| formula | symmetry | case | functional | remark | result | lab value |
|---|---|---|---|---|---|---|
| Pb4S3Se | R-3m | -4.5% biaxial strain in the (0001) plane | MACE-MPA-0 (machine-learned potential) | - | elastic strain energy 23.89 meV/atom; avg. in-plane stress (+ = tension) -3.087 GPa | - |
| Sr2HfTiO6 | Pmm2, #25 | +1.5% axial strain in the [100] direction | MACE-MPA-0 (machine-learned potential) | - | atomic volume 13.5 Å³ per atom | - |
| CuSnO2 | - | 2D slab, biaxial strain ε∥ = +0.8% | DFT-PBEsol | - | average nearest-neighbour interatomic distance 2.010 Å; separation of the outermost nuclei along the surface normal 1.496 Å; d_min(O–first shell) 1.933 Å; d_max from O to its first coordination shell 1.933 Å | - |
| Cs2TlNiF6 | Fm-3m, #225 | at a pressure of 10 GPa | DFT (LDA) | - | magnetic moment per atom 0.10 μB/atom | - |
| MnCoPt | I4mm, #107 | lattice fixed to that of MnCoNi | DFT (LDA) | - | near-Fermi-level density of states (DOS, window half-width ≈ 0.4 eV) 1.040 states/eV per atom; maximum spin magnetic moment on a single atom 1.470 μB | - |
| β-SiC | - | under biaxial strain of -2% in the (111) plane | GFN1-xTB (tight binding) | - | atomic volume 10.9 Å³ per atom | unstrained SiC (F-43m): volume 10.35 Å³/atom (diffraction) |
| GeSiO4 | Pmma | - | DFT-PBEsol | - | atomic volume 19.2 Å³ per atom | - |
| CeO | Fm-3m, #225 | - | DFT-PBEsol | - | mean carrier speed at the Fermi energy 1.959 10⁵ m/s | - |
| HoN | Fm-3m, #225 | - | PET-OMat-S (machine-learned potential) | - | modulus of rigidity (Hill average) 126.8 GPa; polycrystalline Young's modulus (Hill) 301.2 GPa; C11 334.1 GPa; C12 74.24 GPa; C44 124.7 GPa; ν_VRH 0.188 | - |
| Sn3Ge7C2 | Cm, #8 | - | DFT (r2SCAN) | - | lattice parameter along the a axis 14.42 Å; cell parameter along the b axis 3.883 Å; c lattice constant 9.545 Å; theoretical density 5.745 g/cm^3; average nearest-neighbour interatomic distance 2.287 Å; conventional-cell β 106.0 degrees | - |
| CaHoPd2 | Fm-3m | +1.5% biaxial strain in the (001) plane | DFT-PBE | not the ground state | magnetic moment per atom 0.90 μB/atom | - |
| Zr2TaNb2N5 | Imm2, #44 | +3% axial strain in the [100] direction | SevenNet-l3i5 (machine-learned potential) | - | atomic volume 11.5 Å³ per atom | - |
| YSc3AlN5 | Cm, #8 | under biaxial strain of +0.5% in the (010) plane | DFT-PBEsol | - | calculated min. direct gap 0.851 eV | - |
| NbWAs2P2 | Cm, #8 | +3% axial strain in the [001] direction | DFT (r2SCAN) | - | d_max from Nb to its first coordination shell 3.282 Å; average transverse strain -0.938 % | - |
| Cd3SeTe2 | C222, #21 | under biaxial strain of -1.5% in the (100) plane | bond-order (force field) | doubtful: it relaxed to a cell whose proportions differ from the given one's by over 8% | elastic strain energy 3.654 meV/atom; avg. in-plane stress (+ = tension) -1.412 GPa | - |
| Sr2AlTaO6 | P4/mmm, #123 | - | DFT-PBEsol | doubtful | electron effective mass 0.40 mₑ | - |
| Fe3Ni5Zn2 | P4/mmm | -1.5% biaxial strain in the (001) plane | DFT-PBE | - | magnetic moment per atom 1.00 μB/atom | - |
| Co2Ni3Si10 | I4/mmm, #139 | under biaxial strain of -0.75% in the (001) plane | DFT-PBEsol | - | calculated VBM–CBM gap 0.00 eV | - |
| FePt | Pm-3m, #221 | - | DFT-PBEsol | not the ground state | atomic volume 13.6 Å³ per atom | FePt (P4/mmm): volume 13.70 Å³/atom (diffraction) |
| Cu2CdSnO4 | P-3m1 | +0.75% biaxial strain in the (0001) plane | DFT-PBEsol | - | calculated VBM–CBM gap 0.00 eV | - |
| InAlPAs | Pmm2 | - | PET-MAD-S 1.6 (machine-learned potential) | - | modulus of rigidity (Hill average) 34.44 GPa; polycrystalline Young's modulus (Hill) 88.23 GPa; ν_VRH 0.281; theoretical Vickers hardness (Hv, empirical model) 5.200 GPa; aggregate compressional wave velocity VP 5.160 km s⁻¹; polycrystalline transverse sound velocity 2.848 km s⁻¹ | - |
| Al3P2As | P3m1, #156 | - | DFT-PBEsol | - | calculated min. direct gap 2.248 eV | - |
| Nb2WMo | Pmm2, #25 | - | MACE-MPA-0 (machine-learned potential) | - | min. optical phonon freq. at Γ (imag. as negative) 83.53 cm^-1 | - |
| TiMoS4 | Pm, #6 | - | DFT (LDA) | - | near-Fermi-level density of states (DOS, window half-width ≈ 0.2 eV) 0.581 states/eV per atom | - |
| PbCaTi2O6 | R3m, #160 | - | DFT-PBEsol | - | theoretical density 6.119 g/cm^3; average nearest-neighbour interatomic distance 1.984 Å; lattice parameter along the a axis 5.496 Å; c lattice constant 13.67 Å; mean Pb-site bond distance (CN = 12) 2.773 Å | - |
| AgBi2S3Br | P21/m | -1.2% uniaxial strain along [100] | MS2 | - | harmonic mean of the directional hole effective masses 0.640 mₑ | - |
| delta-TiN | - | under biaxial strain of +3% in the (110) plane, other dimensions fixed | GFN1-xTB (tight binding) | - | min. optical phonon freq. at Γ (imag. as negative) 217.3 cm^-1 | - |
| HgB2TiO6 | R-3, #148 | - | DFT-PBEsol | - | harmonic mean of the directional hole effective masses 0.956 mₑ | - |
| MgZn3O4 | R3m, #160 | [1-100] axis strained by -3%, remaining dimensions unchanged | MACE-MPA-0+D3(BJ) (machine-learned potential) | - | elastic strain energy 7.357 meV/atom; uniaxial stress σ (positive in tension) -6.505 GPa | - |
| HfZrO4 | P-4m2, #115 | - | DFT (LDA) | - | min. optical phonon freq. at Γ (imag. as negative) 116.6 cm^-1 | - |
| HfTiO4 | Pmmm, #47 | - | CHGNet 0.3.0 (machine-learned potential) | - | atomic volume 11.7 Å³ per atom | - |
| Ge2Bi2Te5 | Cm, #8 | under biaxial strain of +2% in the (100) plane | DFT-PBE | doubtful: the gap is so narrow that the bands may be inverted | harmonic mean of the directional hole effective masses 0.402 mₑ | - |